Calculated properties

Crystal; Space group; Case; Functional; Result; observed
AlCSiZr; #123; -; DFT-PBEsol; "DOS near EF (about ±0.2 eV) 0.522 states/eV per atom; average electron speed at the Fermi level 5.644 10⁵ m/s; modulus of rigidity (Hill average) 26.38 GPa; Young's modulus E in the Hill approximation 73.92 GPa; elastic stiffness c11 228.5 GPa; elastic stiffness c12 186.4 GPa"; -
fluorite-type lanthanum dihydride; #225; -; MS2; "DOS near EF (about ±0.2 eV) 0.303 states/eV per atom; average electron speed at the Fermi level 5.331 10⁵ m/s"; -
bcc potassium; -; -; PBE+D4; "DOS near EF (about ±0.2 eV) 0.733 states/eV per atom; average electron speed at the Fermi level 8.373 10⁵ m/s; direction-averaged ωp 4.247 eV; orientationally averaged ρλ figure of merit 21.61 10⁻¹⁶ Ω m²"; plasma energy = 3.72 eV (bcc, optical)
C15 CaNi2; -; -; DFT-r2SCAN; DOS near EF (about ±0.2 eV) 0.884 states/eV per atom; -
CdI2-type palladium ditelluride; -; under uniaxial strain of -1.5% in the [11-20] direction; DFT (LDA); "DOS near EF (about ±0.2 eV) 0.481 states/eV per atom; average electron speed at the Fermi level 6.694 10⁵ m/s"; -
rock-salt tantalum carbide; -; under 8 GPa pressure; DFT-PBEsol; "DOS near EF (about ±0.2 eV) 0.304 states/eV per atom; average electron speed at the Fermi level 9.802 10⁵ m/s; direction-averaged ωp 8.416 eV; orientationally averaged ρλ figure of merit 6.860 10⁻¹⁶ Ω m²"; TaC (Fm-3m) at ambient pressure: plasma energy = 7.9 eV (fit to optical phase data)
LaIr2Si2; I4/mmm; -; DFT (LDA); DOS near EF (about ±0.2 eV) 0.389 states/eV per atom; -
Ti2AgAl; I4/mmm; on the lattice of Ti2CuAl; DFT-PBE; "DOS near EF (about ±0.2 eV) 1.135 states/eV per atom; average electron speed at the Fermi level 3.284 10⁵ m/s; max. atomic spin moment ms 0.000 μ_B"; -
hcp magnesium; #194; -; DFT-r2SCAN; "DOS near EF (about ±0.2 eV) 0.336 states/eV per atom; average electron speed at the Fermi level 10.10 10⁵ m/s; modulus of rigidity (Hill average) 22.51 GPa; Young's modulus E in the Hill approximation 56.80 GPa; elastic stiffness c11 70.01 GPa; elastic stiffness c12 28.11 GPa"; shear modulus = 17.2 GPa (293 K), Young's modulus = 44.3 GPa (polycrystal, 293 K), C11 = 59.2 GPa (hexagonal, single crystal, 298 K, adiabatic), C12 = 26.2 GPa (hcp, single crystal, 298 K)
TiTaNbAl5; P4/mmm; -; DFT-r2SCAN; DOS near EF (about ±0.2 eV) 0.320 states/eV per atom; -
MoRuRhAl; P4mm; on the lattice of NbRuRhAl; r2SCAN+rVV10; "DOS near EF (about ±0.2 eV) 0.773 states/eV per atom; average electron speed at the Fermi level 3.649 10⁵ m/s"; -
γ-CuTi-type AgZr; -; -; DFT-PBEsol; "DOS near EF (about ±0.2 eV) 0.555 states/eV per atom; average electron speed at the Fermi level 5.032 10⁵ m/s; modulus of rigidity (Hill average) 53.40 GPa; Young's modulus E in the Hill approximation 139.7 GPa; elastic stiffness c11 163.0 GPa; elastic stiffness c12 101.0 GPa"; -
rock-salt scandium nitride; #225; under uniaxial strain of +2.4% in the [110] direction; DFT-PBEsol; "DOS near EF (about ±0.2 eV) 0.029 states/eV per atom; strain energy Es 7.656 meV atom⁻¹; uniaxial stress σ (positive in tension) 9.024 GPa"; -
N2TaW; #156; -; r2SCAN+rVV10+SOC; "DOS near EF (about ±0.2 eV) 0.733 states/eV per atom; average electron speed at the Fermi level 2.649 10⁵ m/s"; -
AlCo2Nb; #123; -; SCAN; "DOS near EF (about ±0.2 eV) 0.646 states/eV per atom; average electron speed at the Fermi level 4.316 10⁵ m/s"; -
yttrium disilicide; #166; same cell size and shape as CaSi2; DFT-r2SCAN; "DOS near EF (about ±0.2 eV) 0.432 states/eV per atom; average electron speed at the Fermi level 5.676 10⁵ m/s; direction-averaged ωp 4.219 eV; unscreened plasma frequency along c 3.131 eV; orientationally averaged ρλ figure of merit 16.89 10⁻¹⁶ Ω m²; basal-plane ρλ 14.18 10⁻¹⁶ Ω m²"; -
γ-titanium aluminide; #123; -; DFT-r2SCAN; "DOS near EF (about ±0.2 eV) 0.795 states/eV per atom; average electron speed at the Fermi level 4.096 10⁵ m/s; direction-averaged ωp 4.983 eV; intraband plasma frequency ωp (E ∥ ab) 5.175 eV; unscreened plasma frequency along c 4.577 eV; orientationally averaged ρλ figure of merit 9.152 10⁻¹⁶ Ω m²"; -
MgO2Sn; #115; same cell size and shape as MgZnO2; DFT (LDA); DOS near EF (about ±0.2 eV) 0.132 states/eV per atom; -
niobium carbide; #194; -; SCAN; DOS near EF (about ±0.2 eV) 0.445 states/eV per atom; -
C15 Zn2Zr; -; -; DFT-PBE; DOS near EF (about ±0.2 eV) 1.277 states/eV per atom; -
L12 Pt3Zn; Pm-3m; -; DFT-PBE; "DOS near EF (about ±0.2 eV) 0.911 states/eV per atom; average electron speed at the Fermi level 4.253 10⁵ m/s"; -
NiAs-type PtSn; -; -; DFT-PBEsol; "DOS near EF (about ±0.2 eV) 0.366 states/eV per atom; average electron speed at the Fermi level 9.674 10⁵ m/s; modulus of rigidity (Hill average) 47.68 GPa; Young's modulus E in the Hill approximation 129.1 GPa; elastic stiffness c11 186.5 GPa; elastic stiffness c12 136.3 GPa"; -
L21 AlHfPd2; -; -; DFT (LDA); "DOS near EF (about ±0.2 eV) 0.582 states/eV per atom; average electron speed at the Fermi level 4.795 10⁵ m/s"; -
Se3Te; #167; -; r2SCAN+D4; DOS near EF (about ±0.2 eV) 0.464 states/eV per atom; -